Computed values

M06-SX run on triclinic MoW2Se3STe2 [P1], ordered, space group P1, 38% unlike pairs finished: calculated band gap Eg = 1.55 eV
r2SCAN meta-GGA run on trigonal Zr3HfSb2P2 [P3m1] finished: calculated band gap Eg = 0.00 eV
HSE06+D3(BJ) run on monoclinic ZrHfSe6 [Pm] finished: calculated band gap Eg = 1.02 eV
GW (G0W0 from HSE06) run on rhombohedral SnZn3CdO6 [R3m] finished: calculated band gap Eg = 1.62 eV
sX-LDA run on HfPt2S2Se4 [P3m1], -0.8% biaxial strain in the (0001) plane finished: calculated band gap Eg = 0.44 eV
MS1 run on hexagonal WHfN2 [P-6], (10-10) biaxial strain, ε = -1.6% finished: calculated band gap Eg = 0.00 eV
HSE06+D3 run on monoclinic MgGeO3 [P2_1/m], at 4 GPa finished: calculated band gap Eg = 5.24 eV [experiment: MgGeO3 (Pbca) at ambient pressure: optical gap = 5.68 eV (polycrystal, 295 K, diffuse reflectance)]
DFT-LDA run on tetragonal Li4Au5 [I4/mmm] finished: calculated band gap Eg = 0.00 eV